DFT results

We ran PBEsol on Au3I2ClBr6 (space group C2/m) and found that its bulk elastic modulus is 24 GPa.

We ran LDA on tetragonal SnTe2 (space group I4/mcm) (with the lattice vectors of PbTe2) and found that its bulk elastic modulus is 39 GPa.

When tetragonal FePtNi2 (space group P4/mmm) is calculated with PBEsol, the bulk elastic modulus is 233 GPa.

We ran rev-vdW-DF2 on AlAsSe (space group P21/m) and found that its bulk elastic modulus is 21 GPa.

We ran SevenNet-l3i5 (machine-learned potential) on tetragonal LuFe2CoC (space group P4/mmm) (with the lattice vectors of ScFe2CoC) and found that its bulk elastic modulus is 222 GPa.

We ran r2SCAN on cubic Fe8Co4SiGe3 (space group P-43m) and found that its bulk elastic modulus is 188 GPa.

We ran SevenNet-l3i5+D3(BJ) (machine-learned potential) on trigonal Mg2Ga2O2Se3 (space group P-3m1) and found that its bulk elastic modulus is 38 GPa.

We ran SevenNet-l3i5 (machine-learned potential) on tetragonal ordered FeIn0.2Al0.8 (space group P4/mmm) and found that its bulk elastic modulus is 183 GPa.

When Li2SnF6 (space group P-31m) (on the lattice of Li2PbF6) is calculated with PBEsol, the bulk elastic modulus is 45 GPa.

When cubic MgCr2O4 (space group Fd-3m) is calculated with PET-OMat-S (machine-learned potential) (remark: not the ground state), the bulk elastic modulus is 167 GPa. In experiments on MgCr2O4 (Fd-3m), the bulk modulus is 189.6 GPa (with its pressure derivative fixed at 4, by X-ray diffraction, on a single crystal).

When orthorhombic C3H5As3O8 (space group Cmc21) is calculated with SevenNet-l3i5+D3(BJ) (machine-learned potential) (remark: doubtful: the cell is unstable against strain in DFT), the bulk elastic modulus is 31 GPa.

When orthorhombic Al4BPAs4 (space group Imm2) is calculated with PET-MAD-S 1.6 (machine-learned potential), the bulk elastic modulus is 78 GPa.

When PbN3Br (space group P21/m) is calculated with PET-OMAD-S (machine-learned potential), the bulk elastic modulus is 41 GPa.

We ran PBEsol on cubic ZnTiF6 (space group Fm-3m) and found that its bulk elastic modulus is 95 GPa.

We ran SOGGA on rhombohedral AlB6As7 (space group R3) and found that its bulk elastic modulus is 128 GPa.

When CoAu2Sn2 (space group P3m1) is calculated with PBEsol, the bulk elastic modulus is 114 GPa.

When tetragonal ordered In0.8Ga0.2As (space group I-4) is calculated with PBEsol, the bulk elastic modulus is 58 GPa.

We ran rVV10 on tetragonal CO2 (space group P42/mnm) (relaxed from P41212) and found that its bulk elastic modulus is 10 GPa. When CO2 (Pa-3) is measured, the bulk modulus is 6.35 GPa (150 K, adiabatic).

We ran MACE-MPA-0 (machine-learned potential) on In4BiAs2Sb (space group C2) and found that its bulk elastic modulus is 43 GPa.

We ran r2SCAN on tetragonal Nb2Co2GaBi (space group I-42d) and found that its bulk elastic modulus is 163 GPa.

When orthorhombic Rh5Cu3 (space group Cmmm) is calculated with r2SCAN, the bulk elastic modulus is 227 GPa.

When rhombohedral ZnSnO3 (space group R32) is calculated with LDA, the bulk elastic modulus is 187 GPa.

When hexagonal Pt7Pd2 (space group P-62m) is calculated with EAM (force field), the bulk elastic modulus is 233 GPa.

When Al5BNP3As2 (space group Pm) is calculated with PBEsol, the bulk elastic modulus is 93 GPa.